| Formula | Case | Functional | Calculated widest DOS gap near the Fermi level EF [eV] | Calculated highest occupied to lowest unoccupied eigenvalue gap [eV] | observed |
|---|---|---|---|---|---|
| chalcopyrite magnesium silicon arsenide | In_Si, 1 in 16 | r²SCAN | 1.486 | 0.000 | undoped MgSiAs2 (I-42d): band gap = 1.83 eV |